| formula | space group | system | lab value | theory | remark | result |
|---|---|---|---|---|---|---|
| Mg2SiO4 | P-3m1 | - | Mg2SiO4 (forsterite): refractive index 1.67 (at 589 nm, single value for birefringent crystal) | HSE06+BSE | - | binding energy of the first direct exciton 0.751 eV; refractive index n at 589 nm with electron-hole interaction 1.717 |
| AlHgCoRh | F-43m | with the lattice vectors of RhCoZnAl | - | r2SCAN | - | magnetic moment per atom 0.11 μ_B/atom |
| ordered LaMg2.5Zn1.5 | C2 | with the lattice vectors of La2Zn3Ag5 | - | r2SCAN | - | density of electronic states g(E) within roughly 0.2 eV on either side of the Fermi level 0.618 states/eV per atom |
| Sn5PbSe6 | C2/m | - | - | MACE-MPA-0 (machine-learned potential) | - | bulk modulus 46 GPa |
| CuAlCo5 | I4mm | - | - | r2SCAN | - | magnetic moment per atom 1.15 μ_B/atom |
| La2TiZnAs2O2 | P-4m2 | - | - | PBEsol | - | volume 18.6 A^3/atom |
| SrMgCoGa2 | P4/mmm | spins alternating (100) planes | - | r2SCAN | doubtful: it includes the strain energy of another functional's geometry | energy difference ΔE relative to the calculation started from ferromagnetic (FM) order 100.7 meV per Co atom |
| CsMg2Ca2As3 | Pmmm | - | - | r2SCAN | - | ρ 3.179 g/cc; average nearest-neighbor distance 2.924 Å; lattice parameter a 4.581 Å; b lattice parameter 4.996 Å; c-axis lattice parameter 11.10 Å; mean distance d_avg of the 4 nearest atoms from the Ca site 2.868 Å |
| V2Ti2C3 | R-3m | - | - | PET-OMat-S (machine-learned potential) | without LO-TO splitting | ω_max(Γ) 677 cm⁻¹ |
| USb2O6 | P-3m1 | - | - | r2SCAN | without LO-TO splitting | ω_max(Γ) 616 cm⁻¹ |
| Mn3Fe3PtNi | P4mm | - | - | PBEsol | - | volume 11.1 A^3/atom |
| trirutile Ta2CuO6 | - | - | - | PBEsol+SOC | - | largest local spin magnetic moment μ_spin 0.608 μ_B; maximum absolute m_orb over all atomic sites 0.067 μ_B |
| AlNiPdTi | P-6m2 | with the lattice vectors of HfPdNiAl | - | r2SCAN | - | theoretical band gap 0.00 eV |
| C6H6AlIO2 | P-1 | 0.5 GPa | - | HSE06+D3 | doubtful | electron effective mass m* 3.52 mₑ |
| C6H18Cr2N12 | R-3 | - | - | PBEsol+SOC | - | largest local spin magnetic moment μ_spin 2.910 μ_B; maximum absolute m_orb over all atomic sites 0.025 μ_B |
| Re13Fe3 | Amm2 | - | - | vdW-DF2 | - | theoretical band gap 0.00 eV |
| In3Al3P5Sb | P3m1 | - | - | r2SCAN | - | lattice parameter a 4.080 Å; c-axis lattice parameter 20.23 Å; ρ 3.996 g/cc; average nearest-neighbor distance 2.466 Å |
| W2VHfN2 | Amm2 | - | - | MACE-MPA-0 (machine-learned potential) | - | volume 12.7 A^3/atom |
| cubic Laves phase Mo2Hf | - | - | volume 17.90 Å³/atom (diffraction) | PET-OMat-S (machine-learned potential) | - | volume 18.1 A^3/atom |
| Nb5TiGe3 | R3 | - | - | LDA | - | density of electronic states g(E) within roughly 0.2 eV on either side of the Fermi level 0.549 states/eV per atom |
| montroydite (HgO) | Pnma | ε_biax = -0.8% in the (010) plane | - | rev-vdW-DF2 | - | direction-averaged hole mass mh (harmonic mean) 1.247 mₑ; strain energy 0.867 meV/atom; mean in-plane stress σ∥ (positive = tensile) -0.895 GPa |
| In3GaBAs5 | R3m | - | - | PET-OMat-S (machine-learned potential) | - | Hill shear modulus 25.67 GPa; Young's modulus (Voigt–Reuss–Hill average) 66.93 GPa; elastic stiffness c11 84.16 GPa; elastic stiffness c12 42.32 GPa; elastic stiffness c13 35.10 GPa; elastic stiffness c33 122.2 GPa |
| AlKSeS | P1 | - | - | PBE0 | doubtful: it includes the strain energy of another functional's geometry | ΔE vs. C2 order -1.456 meV/atom |
| SbCuTe2 | P21/m | on the lattice of NbCuTe2 | - | PBEsol | - | density of electronic states g(E) within roughly 0.2 eV on either side of the Fermi level 0.340 states/eV per atom |